First-principles data

Formula  Symmetry  Case  lab value  Theory  Result
CsK2CdF5  Immm  -  -  DFT-HSE06  calculated widest gap near the Fermi level 6.420 eV; calculated gap between filled and empty levels 6.420 eV
Ge4SSe3  Pc  -  GeS0.25Se0.75 (alloy, Pnma): band gap 1.27 eV (nanostructure, diffuse reflectance)  DFT-HSE06  calculated widest gap near the Fermi level 1.454 eV; calculated gap between filled and empty levels 1.454 eV
GaAl6P7  R3  indium-for-aluminum substitution (In_{Al}) (site 2 of 2), 1 out of 12  -  WC  calculated widest gap near the Fermi level 1.483 eV; calculated gap between filled and empty levels 1.483 eV
CaAl2O4  P21/m  niobium-for-calcium substitution (Nb_{Ca}), 1 out of 4  -  DFT-HSE06  calculated widest gap near the Fermi level 3.606 eV; calculated gap between filled and empty levels 1.675 eV; net spin moment of the cell 1 μB; largest spin moment on one atom 0.604 μB
TiS2  I4/m  -  TiS2 (P-3m1): band gap 0.2 eV (approximate, degenerate semiconductor)  DFT-r2SCAN  calculated widest gap near the Fermi level 0.521 eV; calculated gap between filled and empty levels 0.521 eV
Hf2ZrS4Se2  P1  Ti substituting for Zr, 1 in 4  -  DD-RSH-CAM  calculated widest gap near the Fermi level 1.556 eV; calculated gap between filled and empty levels 1.556 eV
Zn2GeSiN4  Pm  neutral missing zinc atom (v_{Zn}) (4-fold site), periodic cell with 32 atoms  -  DFT-HSE06  calculated widest gap near the Fermi level 2.052 eV; calculated gap between filled and empty levels 0.166 eV
TeSe2  -  phosphorus-for-selenium substitution (P_{Se}) in a sheet, 1 out of 24  -  HISS  calculated widest gap near the Fermi level 0.888 eV; calculated gap between filled and empty levels 0.213 eV; net spin moment of the cell 1 μB; largest spin moment on one atom 0.142 μB
CuAlSTe  I212121  Co substituting for Al, 1 in 8  -  DFT-HSE06  calculated widest gap near the Fermi level 1.098 eV; calculated gap between filled and empty levels 0.000 eV; net spin moment of the cell 2 μB; largest spin moment on one atom 2.415 μB
chalcopyrite AgAlSe2  -  Be substituting for Ag, 1 in 8  undoped AgAlSe2 (I-42d): band gap 2.55 eV  DFT-HSE06  calculated widest gap near the Fermi level 2.155 eV; calculated gap between filled and empty levels 0.000 eV
Ag2SbAlS4  P1  bromine-for-sulfur substitution (Br_{S}) (site 3 of 4), 1 out of 16  -  DFT-r2SCAN  calculated widest gap near the Fermi level 1.047 eV; calculated gap between filled and empty levels 0.000 eV
RbHSeO4  P1  -  -  DFT-HSE06  calculated widest gap near the Fermi level 6.013 eV; calculated gap between filled and empty levels 6.013 eV
PbSnSSe  P2/m  -  -  DFT-HSE06  calculated widest gap near the Fermi level 0.292 eV; calculated gap between filled and empty levels 0.292 eV
MnZn2O3  Cc  neutral missing manganese atom (v_{Mn}), periodic cell with 36 atoms  -  DFT-HSE06  calculated widest gap near the Fermi level 1.779 eV; calculated gap between filled and empty levels 1.779 eV; net spin moment of the cell 3 μB; largest spin moment on one atom 4.475 μB
CaLa2RuO6  P21/c  -  -  DFT-r2SCAN  calculated widest gap near the Fermi level 1.364 eV; calculated gap between filled and empty levels 0.502 eV
CsLiHgTe2  I-4m2  Zn substituting for Li, 1 in 5  -  DFT-r2SCAN  calculated widest gap near the Fermi level 0.931 eV; calculated gap between filled and empty levels 0.000 eV